DFT results

C14 Nb₂Ni₃Si was studied in r2SCAN, where its theoretical band gap equals 0.00 eV.
Within MS0, the orthorhombic intermetallic IrRh(100) surface (Pmmn, orthorhombic) (12.1 Å film) is found to have a theoretical band gap of 0.00 eV.
tetragonal intermetallic VCr₂ (I4/mmm, tetragonal) was studied in HISS, where its theoretical band gap equals 0.00 eV.
tetragonal intermetallic Sc₆CoNiIn₄ (I4/mmm, tetragonal) was studied in PBEsol, where its theoretical band gap equals 0.00 eV.
orthorhombic Ni₄Zn₃Ge (nickel zinc germanide) (Fmmm, orthorhombic) was studied in PBEsol, where its theoretical band gap equals 0.00 eV.
The (010) surface of Pd4Ni2Ge2Si (Amm2) (21.7 Å film) was studied in N12, where its theoretical band gap equals 0.00 eV.
Within HSE06, the cubic intermetallic CuZnBi(110) surface (F4̄3m, cubic) (8.7 Å film) is found to have a theoretical band gap of 0.00 eV.
The (0001) surface of hcp Sn (P63/mmc) (10.6 Å film) was studied in HSE06, where its theoretical band gap equals 0.00 eV. As measured, bulk Sn (α (gray tin)) has a band gap of 0.0 eV.
Within HSE06, orthorhombic Sb₂OS₂ (Cmc2₁, orthorhombic) is found to have a theoretical band gap of 1.02 eV.
M-type LuTaO₄ was studied in PBEsol, where its theoretical band gap equals 3.89 eV.
Within HSE06, a thin film exposing the (001) face of YMnGe (yttrium manganese germanide) (about 14 Å thick (on the ordered crystal's own axes)) is found to have a theoretical band gap of 0.00 eV.
The (11-20) surface of MnCuGa (P63/mmc) (8.2 Å film) was studied in HSE06, where its theoretical band gap equals 0.00 eV.
Within HSE06, triclinic intermetallic Co₅RhNi₅ (P1, triclinic) is found to have a theoretical band gap of 0.00 eV.
The (110) surface of V2RhPt3 (Pmm2) (8.7 Å film) was studied in SG4, where its theoretical band gap equals 0.00 eV.
Within HSE06, monoclinic Lu₂Si₂O₇ (P2₁/c, monoclinic) is found to have a theoretical band gap of 6.65 eV. In the lab, Lu2Si2O7 (C2/m) shows an optical gap of 7.15 eV (10 K, exciton peak in synchrotron VUV luminescence excitation).
Within HSE06, orthorhombic Rb₂CuCl₂Br₂ (Cmce, orthorhombic) is found to have a theoretical band gap of 2.37 eV. As measured, Rb2CuCl2Br2 (Cmce) has an optical gap of 1.88 eV (powder, called the band gap by the source).
Within r2SCAN, Nb4Mo2SiGe3 (Amm2) is found to have a theoretical band gap of 0.00 eV.
triclinic Ca₄Bi₄O₈IBr₂Cl (P1, triclinic) was studied in r2SCAN, where its theoretical band gap equals 3.63 eV.
the monoclinic B₅As₃Sb₂(100) surface (C2, monoclinic) (7.8 Å film) was studied in HISS, where its theoretical band gap equals 0.80 eV.
NbRh (Pmma) was studied in HISS, where its theoretical band gap equals 0.00 eV. As measured, NbRh (phase not stated) has a band gap of 0 eV (a metal, no gap).
HfNb2IrO8 (Cmmm) was studied in PBEsol+DMFT, where its theoretical band gap equals 0.00 eV.
The (100) face of tetragonal LaRuPdSi₂ (lanthanum ruthenium palladium silicide) (I4̄m2, tetragonal) (6.2 Å film) was studied in HSE06, where its theoretical band gap equals 0.00 eV.
Within OFR2, tetragonal intermetallic RhAl₈ (I4/mmm, tetragonal) is found to have a theoretical band gap of 0.00 eV.
Within HSE06, Cs2Ni3Te4 (Fmmm) is found to have a theoretical band gap of 1.43 eV.
Within PBEsol, cubic intermetallic LiZrPtGa (F4̄3m, cubic) is found to have a theoretical band gap of 1.41 eV.
Within PBEsol, Ti2ZnAl2Ga (P2/m) is found to have a theoretical band gap of 0.00 eV.
the tetragonal ordered AlP₀.₈Sb₀.₂(100) surface (I4̄, tetragonal) (4.4 Å film) was studied in r2SCAN+rVV10, where its theoretical band gap equals 0.33 eV.
the half-Heusler TiRhSb(110) surface (6.4 Å film) was studied in r2SCAN, where its theoretical band gap equals 0.00 eV.
Within HSE06, the tetragonal intermetallic Ca₃AgIn₂(110) surface (P4/mmm, tetragonal) (5.2 Å film) is found to have a theoretical band gap of 0.00 eV.
orthorhombic SrCa₃Sn₂O₈ (strontium calcium tin oxide) (Amm2, orthorhombic) was studied in WC, where its theoretical band gap equals 2.76 eV.
The (010) face of monoclinic La₂YIn₃Te₆ (lanthanum yttrium indium telluride) (C2/m, monoclinic) (13.3 Å film) was studied in LDA, where its theoretical band gap equals 0.55 eV.
In2MnHfTiS6 (C2) was studied in HSE06, where its theoretical band gap equals 0.65 eV.